First-principles data

1. PtPbBiO6 (P312): SevenNet-0 (machine-learned potential) (remark: without LO-TO splitting) highest-frequency Γ mode without LO–TO splitting 519 cm-1
2. AgCu2I4 (P-42m), (001)-plane biaxial strain: +2.4%: PBEsol (remark: without LO-TO splitting) highest-frequency Γ mode without LO–TO splitting 163 cm-1
3. wurtzite zinc sulfide, +2.25% shear deformation between [1-100] and [0001]: HISS (remark: without LO-TO splitting) highest-frequency Γ mode without LO–TO splitting 348 cm-1 [lab value: unstrained ZnS (F-43m): highest zone-centre phonon = 276.9 cm⁻¹ (inelastic neutron scattering at room temperature)]
4. β-molybdenum digermanide (I4/mmm), -3.6% strain along [100], no Poisson relaxation: PBEsol (remark: without LO-TO splitting) highest-frequency Γ mode without LO–TO splitting 272 cm-1
5. orthorhombic nickel germanide (Pnma), (001)-plane biaxial strain: -3%: HSE06 (remark: without LO-TO splitting) highest-frequency Γ mode without LO–TO splitting 295 cm-1
6. Ag2Rh5 (I4/mmm), +1% axial strain in the [001] direction: PET-OMat-S (machine-learned potential) (remark: without LO-TO splitting) highest-frequency Γ mode without LO–TO splitting 219 cm-1
7. Na2CdZn3AlGaS8 (P1): MACE-MPA-0 (machine-learned potential) (remark: without LO-TO splitting) highest-frequency Γ mode without LO–TO splitting 425 cm-1
8. Mo2TiSi3 (Amm2), -1.5% axial strain in the [010] direction: r2SCAN (remark: without LO-TO splitting) highest-frequency Γ mode without LO–TO splitting 398 cm-1